Computed values

tetragonal NiPtCuAl5 [No. 99] was studied in PET-OMat-S (machine-learned potential), where its E_f equals -0.44 eV atom⁻¹. Ga4TeSeS2 [P1] was studied in PBEsol0, where its calculated bandgap energy equals 2.47 eV. triclinic C16H16N2Se4 [No. 2] was studied in HSE06+D3(BJ) (remark: doubtful), where its hole conductivity effective mass (directional harmonic mean) equals 3.195 m_0. Within PBEsol, tetragonal In4GeS3 [No. 139] is found to have a mean density of states in a window of roughly ±0.2 eV centred on EF of 0.261 states/eV per atom. CdAsP [C2] (at 0.5 GPa) was studied in PET-OMAD-S (machine-learned potential), where its atomic volume equals 20.3 A^3/atom. rhombohedral dicalcium nitride [No. 166] was studied in r²SCAN+D3(BJ), where its atomic volume equals 23.4 A^3/atom. In experiments on it, the volume is 24.02 Å³/atom (298 K, diffraction). monoclinic Sr2RuAgZn6 [No. 12] was studied in HSE06, where its mean density of states in a window of roughly ±0.2 eV centred on EF equals 0.318 states/eV per atom. monoclinic PbTi3O7 [No. 11] was studied in TPSS, where its calculated smallest direct gap equals 2.436 eV. tetragonal PbCd2SeTe2 [No. 139] was studied in r²SCAN, where its ρ equals 7.447 g/cm^3, its nearest-neighbor distance averaged over all atoms equals 2.989 Å, its a equals 4.318 Å, its c equals 18.32 Å and its ⟨d⟩ from the Cd site to its 6 NNs equals 3.042 Å. tetragonal CaCoAuSi2 [No. 119] was studied in HSE06, where its calculated bandgap energy equals 0.00 eV. Within evGW0@r²SCAN, rhombohedral Bi2Se2Te [No. 160] is found to have a calculated smallest direct gap of 0.729 eV. Measurements on Bi2Se2Te (alloy, R-3m) find a band gap of 0.25 eV (ARPES at 10-80 K). Within r²SCAN, tetragonal HfPd [No. 129] is found to have an E_f of -0.64 eV atom⁻¹. When HfPd (Cmcm) is measured, the formation enthalpy is -134.8 kJ/mol (high-temperature mixing calorimetry at 1400 K). Within PET-OMat-S (machine-learned potential), tetragonal MnCo4Ga3 [No. 123] is found to have an E_f of -0.23 eV atom⁻¹. Within LDA, hexagonal Te2Se [No. 186] (ε_[0001] = +1.5%, uniaxial) (remark: doubtful) is found to have a hole conductivity effective mass (directional harmonic mean) of 0.325 m_0. Cu2MnSiSSe3 [Cm] was studied in r²SCAN, where its E_f equals -0.57 eV atom⁻¹. Within r²SCAN, PbCr2O5 [P21/m] (remark: not the ground state) is found to have a polycrystalline transverse sound velocity of 2.581 km s⁻¹ and a Debye characteristic temperature from elastic data of 362.1 K. trigonal SrRuFeO6 [No. 163] (-1.5% equibiaxial strain in (0001)) was studied in HSE06, where its relative change in the (0001) interplanar spacing equals 1.487 %. orthorhombic Si2CGe [No. 26] was studied in CHGNet 0.3.0 (machine-learned potential) (remark: doubtful: it relaxed to a cell whose proportions differ from the given one's by over 8%), where its atomic volume equals 14.9 A^3/atom. Fe3GaN [Cmcm] (+1.5% biaxial strain in the (001) plane, other dimensions held) was studied in r²SCAN, where its magnetization M equals 1.42 μB/atom. MgBe3Ge4P8 [C2] was studied in r²SCAN, where its atomic volume equals 18.6 A^3/atom. Within SevenNet-l3i5 (machine-learned potential), Sr2IrO4 [I4/mmm] is found to have an E_f of -1.93 eV atom⁻¹. tetragonal Fe5Pt4Co [No. 123] was studied in WC (remark: doubtful: it includes the strain energy of another functional's geometry), where its E_f equals -0.17 eV atom⁻¹. hexagonal Hf3IrPdIn3 [No. 174] was studied in HSE06, where its calculated bandgap energy equals 0.00 eV. tetragonal CrMnPd6 [No. 123] was studied in PET-OMat-S (machine-learned potential), where its E_f equals -0.17 eV atom⁻¹.